First-principles data

InGa2Al3N6 [Cm] by HSE06 -> calculated band gap 3.2 eV
AlNbO4 [Cmc21] by PBE -> calculated band gap 3.1 eV
ordered Mg<sub>0.25</sub>Cd<sub>0.25</sub>Zn<sub>0.5</sub>O [Amm2], (0 1 0) slab, film thickness 7.9 Å by r2SCAN (remark: doubtful: the gap is so narrow that the bands may be crossed or inverted) -> calculated band gap 0.0 eV
MgO [Fm-3m] by PBE+D3(BJ) -> calculated band gap 4.8 eV [experiment: band gap 7.8 eV]